Calculated properties

| compound | symmetry | case | theory | remark | result | measured |
|---|---|---|---|---|---|---|
| orthorhombic AuSn₈Sb | C222 | (010)-plane biaxial strain: -0.75% | DFT-PBEsol | - | DOS within ~0.2 eV of EF 0.466 states/eV per atom | - |
| cubic Ca₆AuSiN₂ | Fm3̄m | lattice fixed to that of Ca₆SiGeN₂ | DFT (r2SCAN) | - | DOS within ~0.2 eV of EF 0.574 states/eV per atom; Hill-averaged shear modulus GH 39.78 GPa; VRH Young's modulus 98.40 GPa; elastic constant C11 115.7 GPa; elastic constant C12 35.63 GPa; elastic constant C44 39.60 GPa | - |
| Ag2MnN2 | P-3m1 | - | DFT (r2SCAN) | - | DOS within ~0.2 eV of EF 0.235 states/eV per atom; spin polarisation of the electronic states near the Fermi level 38.89 %; largest atomic spin magnetic moment 2.618 μB | - |
| TiTaGeSi3 | C2 | at 6 GPa | PBE+SOC | - | DOS within ~0.2 eV of EF 0.246 states/eV per atom | - |
| hexagonal MoReSe₄ | P6̄m2 | - | DFT (r2SCAN) | - | DOS within ~0.2 eV of EF 0.601 states/eV per atom | - |
| tetragonal FeAu₂Ni | P4/mmm | - | LAK | not the ground state | DOS within ~0.2 eV of EF 0.911 states/eV per atom; average Fermi velocity 3.004 10⁵ m/s; spin polarisation of the electronic states near the Fermi level -72.77 %; largest atomic spin magnetic moment 3.388 μB | - |
| RuPtNi2Si4 | Pm | - | DFT (r2SCAN) | - | DOS within ~0.2 eV of EF 0.327 states/eV per atom | - |
| rhombohedral Sb | R-3m | +2% biaxial strain in the (0001) plane, other dimensions held | PBEsol+D3(BJ) | doubtful | DOS within ~0.2 eV of EF 0.069 states/eV per atom | - |
| rocksalt hafnium nitride | - | - | DFT (r2SCAN) | - | DOS within ~0.2 eV of EF 0.298 states/eV per atom; average Fermi velocity 11.13 10⁵ m/s; Hill-averaged shear modulus GH 166.7 GPa; VRH Young's modulus 418.2 GPa; elastic constant C11 614.3 GPa; elastic constant C12 118.2 GPa | shear modulus = 174 GPa (rock salt), Young's modulus = 411 GPa (rock salt), C11 = 679 GPa (295 K, neutron scattering), C12 = 119 GPa (rock salt) |
| TaAlCo6 | P-6m2 | - | AM05 | - | DOS within ~0.2 eV of EF 1.328 states/eV per atom; spin polarisation of the electronic states near the Fermi level -57.84 %; largest atomic spin magnetic moment 1.025 μB | - |
| rhombohedral ordered Hf₀.₆Zr₀.₄N | R3̄m | - | DFT (LDA) | - | DOS within ~0.2 eV of EF 0.328 states/eV per atom | - |
| cubic MoCoSi | F4̄3m | (001)-plane biaxial strain: -3% | DFT-PBEsol | - | DOS within ~0.2 eV of EF 1.360 states/eV per atom; average Fermi velocity 1.905 10⁵ m/s; spin polarisation of the electronic states near the Fermi level 25.36 %; largest atomic spin magnetic moment 0.262 μB; strain energy 28.82 meV atom⁻¹; average in-plane stress (σxx + σyy)/2 (tensile > 0) -11.10 GPa | - |
| Na3Cd | Fm-3m | - | DFT (LDA) | - | DOS within ~0.2 eV of EF 0.402 states/eV per atom; average Fermi velocity 8.891 10⁵ m/s | - |
| alpha-cobalt | P6₃/mmc | (0001)-plane biaxial strain: +0.8% | DFT-PBEsol | - | DOS within ~0.2 eV of EF 0.828 states/eV per atom; spin polarisation of the electronic states near the Fermi level -63.18 %; largest atomic spin magnetic moment 1.666 μB; strain energy 2.289 meV atom⁻¹; average in-plane stress (σxx + σyy)/2 (tensile > 0) 4.139 GPa | unstrained Co (P63/mmc): ordered moment = 1.71 μB (powder, for Co) |
| trigonal Si₃CGe₂ | P3m1 | (0001)-plane biaxial strain: -4.5% | PW91 | - | DOS within ~0.2 eV of EF 0.241 states/eV per atom | - |
| hexagonal CoAuAl₆ | P6̄m2 | - | DFT-PBEsol | - | DOS within ~0.2 eV of EF 0.567 states/eV per atom | - |